GGA-PBEsol run on ordered AlSe0.5S0.5, point defect Bi(S) in a sheet, 1 out of 8 (remark: doubtful) finished: E_vac − E_CBM = 5.1 eV
DFT-LDA run on ordered AlAs0.25Sb0.75 [Cm, #8], (010) face, 4.3 Å thick film finished: E_vac − E_CBM = 3.9 eV
SCAN run on AlSb [F-43m], (110) surface, 4.4 Å film finished: E_vac − E_CBM = 3.7 eV [experimental value: electron affinity = 3.6 eV ((110) face, photoelectric threshold minus the band gap)]
PBE+D3(BJ) run on orthorhombic cadmium stannate, (010) face, 5.0 Å thick film finished: E_vac − E_CBM = 4.7 eV
GGA-PBEsol run on ordered Si0.5Ge0.5 [P-3m1, #164], (11-20) face, H-terminated 7.9 Å slab finished: E_vac − E_CBM = 3.4 eV
GGA-PBE run on Mg2Zn2STe3 [Cm, #8], (010) face, 4.3 Å thick film finished: E_vac − E_CBM = 2.8 eV
HSE06@PBE run on cesium iodide, (001) slab, thickness ≈ 12 Å, K substituted for the outermost Cs finished: E_vac − E_CBM = 1.9 eV
revPBE run on PtCoOSe [R3m, #160], (11-20) face, 6.3 Å thick film finished: E_vac − E_CBM = 4.7 eV
GGA-PBEsol run on BiSbTe3, point defect v(Te) (q = 0) (next to 2 Bi and 1 Sb) in a sheet, 20-atom simulation cell (remark: doubtful) finished: E_vac − E_CBM = 4.4 eV
PBE+D3(BJ) run on Hf2ZrSe6 [R-3, #148], freestanding sheet, 1 layer thick finished: E_vac − E_CBM = 5.0 eV
revPBE+D3(BJ) run on B4 magnesium oxide, (11-20) face, 8.3 Å thick film finished: E_vac − E_CBM = 2.2 eV [experimental value: MgO (rocksalt, Fm-3m): electron affinity = 0.85 eV (300 K)]
GGA-PBE run on Al2CS [R3m], (11-20) surface, 10.4 Å film finished: E_vac − E_CBM = 3.8 eV